| formula | space group | system | theory | remark | result | expt. |
|---|---|---|---|---|---|---|
| MnPt7 | I4/mmm | - | PBEsol | - | DOS near E_F (about ±0.2 eV) 1.136 states/eV per atom; spin polarization near E_F 23.00 %; maximum site-projected spin moment 3.640 μ_B | - |
| Ga4As3Bi | Amm2 | Imm2 order | r2SCAN | - | DOS near E_F (about ±0.4 eV) 0.034 states/eV per atom; relative energy vs. Amm2 ordering 0.022 meV atom⁻¹ | - |
| CaLaRu4Ge4 | P4/mmm | - | r2SCAN | doubtful: it includes the strain energy of another functional's geometry | formation energy -0.7 eV per atom | - |
| Sn2S3 | R-3m | - | PET-OMat-S (machine-learned potential) | doubtful: it includes the strain energy of another functional's geometry | formation energy -0.4 eV per atom | Sn2S3 (Pnma): formation enthalpy -63 kcal/mol (298 K) |
| C24H15F6O8PS8 | P-1 | - | r²SCAN+D3(BJ) | - | calculated direct band gap 0.169 eV | - |
| CsTlRuF6 | F-43m | - | SOGGA11 | doubtful: the average over energy may be far from the value at the Fermi level itself, and can even change the other way | DOS near E_F (about ±0.2 eV) 0.921 states/eV per atom | - |
| NaGeP | R3m | - | r2SCAN | - | unit-cell parameter a 3.636 Å; c-axis lattice parameter 17.01 Å; mass per unit volume 3.238 g/cm³; avg. NN distance r_NN 2.603 Å | - |
| CF4 phase II | - | at 4 GPa | rVV10 | doubtful: two programs disagree under rVV10 | mean atomic volume 10 Å^3/atom | CF4 (C2/c) at ambient pressure: volume 13.28 Å³/atom (diffraction) |